## tantalum arsenide (TaAs) (I41md, tetragonal), (103) surface
r2SCAN results
remark: on the As side of (103), next to Ta
barrier to splitting adsorbed CO2 in r2SCAN: 0.60 eV
energy of CO2's fragments side by side in r2SCAN: -0.94 eV

## C40 niobium disilicide
OFR2 results
calculated band gap: 0.0 eV
experimental value: band gap = 0 eV (a metal, no gap)